Calculated properties

[DFT (PBE)] orthorhombic Ag₂InGaTe₄ [Ama2, no. 40], -1% biaxial strain in the (001) plane: density of states within about 0.4 eV of the Fermi energy = 0.192 states/eV per atom, E_strain = 0.790 meV per atom, mean in-plane stress σ∥ (positive = tensile) = -0.374 GPa
[DFT (PBEsol)] monoclinic CdZn₃Se₂Te₂ [Pm, no. 6], -2.4% biaxial strain in the (001) plane: theoretical E_gap = 0.52 eV
[PBE0@PBE] ZrSn2PtSe8, sheet, +2.25% biaxial strain in its plane: theoretical minimum direct band gap = 1.617 eV
[DFT (PBEsol)] orthorhombic Sc₃AlN₄ [Cmmm, no. 65] (remark: without LO-TO splitting): highest optical phonon frequency at Γ = 692 cm^-1
[PET-OMat-S (machine-learned potential)] RhCo3 [P-6m2], +2.4% uniaxial strain along [0001]: E_strain = 6.491 meV per atom, uniaxial stress (+ tensile, − compressive) = 7.289 GPa
[DFT (PBEsol)] t-tellurium, +0.75% biaxial strain in the (10-10) plane: cell volume per atom = 33.3 Å3/atom [expt.: unstrained Te (P3121): volume 33.94 Å³/atom (diffraction)]
[DFT (PBE)] In3Ga2N5 [R3m]: cell volume per atom = 14.3 Å3/atom
[DFT-LDA] orthorhombic Hf₂Ti₂VN₅ [Imm2, no. 44]: density of states within about 0.2 eV of the Fermi energy = 0.519 states/eV per atom
[DFT (PBEsol)] rhombohedral TaWC₂ [R3̄m, no. 166]: density of states within about 0.2 eV of the Fermi energy = 0.379 states/eV per atom, average Fermi velocity = 7.460 10⁵ m/s
[CHGNet 0.3.0+D3(BJ) (machine-learned potential)] monoclinic Zn₈S₂Se₃Te₃ [Pm, no. 6], -4.5% biaxial strain in the (001) plane: cell volume per atom = 22.7 Å3/atom
[SevenNet-l3i5 (machine-learned potential)] tetragonal CuZnO₂ [P4̄m2, no. 115]: heat of formation = -0.89 eV per atom
[r2SCAN meta-GGA] AlB2-type yttrium diboride (remark: without LO-TO splitting): highest optical phonon frequency at Γ = 606 cm^-1
[SevenNet-0+D3(BJ) (machine-learned potential)] cubic Hg₄SeTe₃ [P4̄3m, no. 215], -2.4% uniaxial strain along [111]: E_strain = -6.549 meV per atom, uniaxial stress (+ tensile, − compressive) = -0.350 GPa
[vdW-DF-cx] rhombohedral HZO [R3̄m, no. 166] (remark: doubtful: it includes the strain energy of another functional's geometry): heat of formation = -3.65 eV per atom
[AM05] trigonal TiMoCN [P3m1, no. 156]: theoretical E_gap = 0.00 eV
[r2SCAN meta-GGA] tetragonal AgIn [P4/mmm, no. 123]: cell volume per atom = 20.4 Å3/atom
[SevenNet-l3i5+D3(BJ) (machine-learned potential)] orthorhombic AlB₇N₈ [Pmm2, no. 25], at 1 GPa: cell volume per atom = 9.8 Å3/atom
[DFT (PBEsol)] orthorhombic SrPbZr₂O₆ [Pmm2, no. 25], +1.6% biaxial strain in the (010) plane, other dimensions held (remark: doubtful): electron band mass = 1.30 m0
[GFN1-xTB (tight binding)] cubic indium nitride: E − EWZ = -9.73 meV per atom
[MACE-MPA-0 (machine-learned potential)] rhombohedral Ta₃Zr₂N₅ [R3̄m, no. 166] (remark: without LO-TO splitting): highest optical phonon frequency at Γ = 494 cm^-1
[DFT (PBEsol)] CaPb3 [Pm-3m] (remark: without LO-TO splitting): highest optical phonon frequency at Γ = 155 cm^-1
[DFT (PBE)] tetragonal ScInN₂ [P4/mmm, no. 123], at 4.5 GPa: lowest zone-centre optic mode frequency (negative when imaginary) = 150.8 cm^-1
[DFT (PBEsol)] rock-salt hafnium carbide [Fm3̄m, no. 225]: cell volume per atom = 12.2 Å3/atom
[PBE+D3(BJ)] orthorhombic WMo₃Se₈ [Pmm2, no. 25], +3.6% shear strain between [100] and [010]: theoretical E_gap = 0.74 eV
[DFT-LDA] C54 titanium disilicide [Fddd, no. 70], +2% biaxial strain in the (001) plane: longest Ti bond length in the first coordination shell = 2.777 Å, strain component in the direction normal to (001) = -0.630 %
[PET-OMAD-S+D3(BJ) (machine-learned potential)] monoclinic SnSi₇C₈ [Pm, no. 6]: lowest zone-centre optic mode frequency (negative when imaginary) = 118.1 cm^-1
[DFT-LDA] Ru3RhAl4 [Im-3m]: density of states within about 0.2 eV of the Fermi energy = 0.712 states/eV per atom
[DFT (PBEsol)] orthorhombic FeRhPdAl [Pmmm, no. 47] (remark: not the ground state): magnetic moment per atom = 0.84 μB/atom
[SevenNet-0 (machine-learned potential)] orthorhombic HfVN₂ [Pmmm, no. 47]: cell volume per atom = 10.5 Å3/atom
[r2SCAN meta-GGA] Heusler MnCu₂In: theoretical E_gap = 0.00 eV
[DFT-LDA] rhombohedral Pb₃Ge₂ [R3̄m, no. 166]: heat of formation = 0.23 eV per atom
[SevenNet-0 (machine-learned potential)] Sn5Ga3 [R-3m] (remark: doubtful: it relaxed to a cell whose proportions differ from the given one's by over 8%; without LO-TO splitting): highest optical phonon frequency at Γ = 111 cm^-1